chalcopyrite As2MgSi by LDA => mean atomic volume 22.8 Å³ per atom
Ag3PO4 (space group R3c) by LDA => mean atomic volume 12.9 Å³ per atom [measured: Ag3PO4 (P-43n): volume 13.68 Å³/atom (diffraction)]